DFT results

Measurements on undoped MgSiAs2 (I-42d) find a band gap of 1.83 eV. When Si-site Te (Te_Si) in chalcopyrite magnesium silicon arsenide (1 in 8) is calculated with GW (G0W0 from r²SCAN), the calculated largest Eg near the Fermi energy is 0.650 eV and the calculated electronic gap between occupied and empty levels is 0.369 eV.

We ran DFT-LDA on Mg-site Zn (Zn_Mg) (site 2 of 3) in Cd3Mg3Se2Te4 [#156] (1 in 9) and found that its calculated largest Eg near the Fermi energy is 0.703 eV and its calculated electronic gap between occupied and empty levels is 0.703 eV.

We ran EV93 on Al7As6P [#8] and found that its calculated largest Eg near the Fermi energy is 1.897 eV and its calculated electronic gap between occupied and empty levels is 1.897 eV.

When a neutral missing Hf atom (v_Hf) in HfMg2O4 [#227] (28-atom cell) is calculated with r²SCANh, the calculated largest Eg near the Fermi energy is 4.482 eV and the calculated electronic gap between occupied and empty levels is 4.482 eV.

When a neutral Mg vacancy in MgHg4Te5 [R3m] (40-atom cell) is calculated with HSE, the calculated largest Eg near the Fermi energy is 0.343 eV and the calculated electronic gap between occupied and empty levels is 0.000 eV.

When CuAlTe2 (I-42d) is measured, the band gap is 2.06 eV (chalcopyrite, 300 K). When CuAlTe2 (copper aluminium ditelluride) [#122] is calculated with DD-RSH-CAM, the calculated largest Eg near the Fermi energy is 2.323 eV and the calculated electronic gap between occupied and empty levels is 2.323 eV.

When Ba substituting for Sr in Sr4As2Te [Fd-3m] (3.12% Ba) is calculated with HSE, the calculated largest Eg near the Fermi energy is 1.861 eV and the calculated electronic gap between occupied and empty levels is 1.861 eV.

We ran HSE on HfO8SnZn4 [#10] and found that its calculated largest Eg near the Fermi energy is 3.421 eV and its calculated electronic gap between occupied and empty levels is 3.421 eV.

We ran DFT-LDA on a neutral Cd-on-Zn antisite (site 1 of 3) in Cd2HgZn3S6 [Pm] (24-atom cell) and found that its calculated largest Eg near the Fermi energy is 0.846 eV and its calculated electronic gap between occupied and empty levels is 0.846 eV.

We ran r²SCAN on AlN6Sc4Y [#156] and found that its calculated largest Eg near the Fermi energy is 0.439 eV and its calculated electronic gap between occupied and empty levels is 0.439 eV.

We ran HSE on a free-standing 2D crystal of AsClSe and found that its calculated largest Eg near the Fermi energy is 1.945 eV and its calculated electronic gap between occupied and empty levels is 1.945 eV.

We ran B3PW91 on NaHCN2 [#57] and found that its calculated largest Eg near the Fermi energy is 5.968 eV and its calculated electronic gap between occupied and empty levels is 5.968 eV.

As measured, undoped GaSe (P-6m2) has a band gap of 2.0 eV (300 K). We ran r²SCAN+D3(BJ) on Se-site Cd (Cd_Se) (site 2 of 2) in 2H ε-gallium monoselenide (1 in 16) and found that its calculated largest Eg near the Fermi energy is 0.366 eV and its calculated electronic gap between occupied and empty levels is 0.000 eV.

When a neutral missing Ca atom (v_Ca) in CaCuLaTe3 [#63] (36-atom cell) is calculated with HSE, the calculated largest Eg near the Fermi energy is 1.316 eV and the calculated electronic gap between occupied and empty levels is 0.000 eV.

We ran HSE on O-site P (P_O) in ClNa3O4W [#129] (1 in 16) and found that its calculated largest Eg near the Fermi energy is 1.975 eV, its calculated electronic gap between occupied and empty levels is 1.559 eV, its cell spin magnetic moment is 1 Bohr magnetons and its largest local magnetic moment (spin contribution) is 0.431 Bohr magnetons.

We ran PBE0 on S-site I (I_S) (site 3 of 3) in monoclinic dicopper tin trisulfide (1 in 18) and found that its calculated largest Eg near the Fermi energy is 0.273 eV and its calculated electronic gap between occupied and empty levels is 0.000 eV.

As measured, undoped CuO2Y (phase not stated) has an optical gap of 3.5 eV. We ran WC on Y-site Ba (Ba_Y) in 2H-CuO2Y (1 in 8) and found that its calculated largest Eg near the Fermi energy is 2.400 eV and its calculated electronic gap between occupied and empty levels is 0.000 eV.

When Zn-site Al (Al_Zn) (site 2 of 3) in Cd3HgTe7Zn3 [#8] (1 in 9) is calculated with GGA-PBEsol, the calculated largest Eg near the Fermi energy is 0.522 eV and the calculated electronic gap between occupied and empty levels is 0.000 eV.

We ran rVV10 on Se-site I (I_Se) (next to 2 Al and 1 As) in AlAsSe3 [#12] (1 in 18) (remark: doubtful: it relaxed to a cell whose proportions differ from the given one's by over 8%) and found that its calculated largest Eg near the Fermi energy is 0.675 eV and its calculated electronic gap between occupied and empty levels is 0.000 eV.

When Cd-site Tl (Tl_Cd) in BeCd4Te5 [#82] (1 in 12) is calculated with DD-RSH-CAM, the calculated largest Eg near the Fermi energy is 0.777 eV, the cell spin magnetic moment is 1 Bohr magnetons and the largest local magnetic moment (spin contribution) is 0.159 Bohr magnetons.

We ran r²SCANh on a neutral O vacancy (site 2 of 3) in Cr3Mn3O8 [C2/m] (28-atom cell) (remark: not the ground state; doubtful) and found that its calculated largest Eg near the Fermi energy is 0.946 eV and its calculated electronic gap between occupied and empty levels is 0.946 eV.

In the lab, undoped ZnSe (wurtzite, P63mc) shows a band gap of 2.83 eV (300 K). We ran r²SCAN-L on Zn-site Zr (Zr_Zn) in wurtzite zinc monoselenide (1 in 24) (remark: doubtful: the moment doesn't fit the electron count, so bands are partly filled on this k-mesh) and found that its calculated largest Eg near the Fermi energy is 1.732 eV and its calculated electronic gap between occupied and empty levels is 0.000 eV.

When a neutral Sb vacancy in ScZn2SbO6 [R3] (40-atom cell) is calculated with GGA-PBEsol, the calculated largest Eg near the Fermi energy is 2.225 eV and the calculated electronic gap between occupied and empty levels is 0.000 eV.

We ran vdW-DF-C09 on La substituting for Sc in thortveitite (Sc2Si2O7) [C2/m] (1 in 6) and found that its calculated largest Eg near the Fermi energy is 4.458 eV and its calculated electronic gap between occupied and empty levels is 4.458 eV.